DFT results

Calculations on monoclinic C6H8N2O2 (space group P21/c) (biaxial ε_∥ = -2%, (010) plane) with HSE06+D3 yield a V/N of 8 Å³/atom. Experimentally, unstrained C6H8N2O2 (P21/c) has a volume of 9.13 Å³/atom (100 K, diffraction).
Calculations on alpha-Ga2O3 (under +1.5% shear between [0001] and [11-20]) with PBEsol yield an elastic strain energy of 0.556 meV/atom and a σ_shear of 1.205 GPa.
With r²SCAN+SOC, we obtain for cubic Mn3Pt (space group Pm-3m) (up-up-down magnetic order) a density of states N(E) averaged over approximately E_F ± 0.2 eV of 0.595 states/eV per atom, a maximum local spin moment of 3.544 Bohr magnetons and a magnitude of the largest atomic orbital magnetic moment of 0.024 Bohr magnetons. Measurements on Mn3Pt (Pm-3m) find an ordered moment of 3 μB (for Mn, give or take 0.3, at 77 K, by neutron diffraction, on a powder).
Calculations on orthorhombic BaSrAgCuO4 (space group Pmmm) with MGGAC yield a density of states N(E) averaged over approximately E_F ± 0.2 eV of 0.153 states/eV per atom.